Computed values

r²SCAN+rVV10 predicts that ZrSiTe [P4/nmm] has a heat of formation of -0.91 eV per atom. r²SCAN+rVV10 gives tetragonal Ba2Ca2P2O [I4/mmm] a magnetization M of 0.00 μB per atom. HSE06 gives rhombohedral ZrNCl [R-3m] a calculated direct gap Eg^dir of 3.18 eV and a calculated electronic band gap Eg with SOC included of 2.72 eV. Experiment gives it a smallest direct gap of 3.4 eV (at an unstated temperature, by optical absorption) and a band gap of 3.0 eV. r²SCAN+rVV10 predicts that the (001) surface of In3AsSe6 [Pm] has a surface formation energy of 0.16 J m-2. the study of a defect (r²SCAN, against HSE06's band edges, with one trapped carrier's self-interaction removed) predicts that Li on the Mg site in tetragonal MgGaAlO4 [P4_122] has a formation energy of the defect with the Fermi level at mid-gap, under growth conditions that favour it of 0.48 eV. r²SCAN+rVV10 predicts that triclinic ScInS3 [P-1] has a magnetization M of 0.00 μB per atom. r²SCAN+rVV10 gives rhombohedral TlScF6 [R-3] a magnetization M of 0.00 μB per atom. a search for surface states (r²SCAN) gives Si2ON2 [Cmc21] (face: (1 0 0)) a calculated energy range of the band gap covered by surface states of 2.95 eV, a calculated intrusion of filled surface bands into the bulk gap of 1.89 eV and a calculated extension of empty surface states into the gap from the conduction band edge of 1.06 eV. r²SCAN+rVV10 gives monoclinic Sr3Sn2Se7 [P2_1/c] a shear modulus G of 14 GPa and an elastic modulus (E) of 37 GPa. r²SCAN, against HSE06's band edges predicts that Ga on the Zr site in orthorhombic ZrTaN3 [Pnma] has a depth of the donor charge transition level from the CBM of 0.27 eV, an acceptor level above the VBM of 0.20 eV and a deepest defect level measured from the nearest band edge of 0.20 eV. HSE06 gives tetragonal Ba3In2O5Cl2 [I4/mmm] a calculated direct gap Eg^dir of 3.86 eV. r²SCAN gives orthorhombic V2RuGe(113) [Ama2] a surface formation energy of 2.34 J m-2.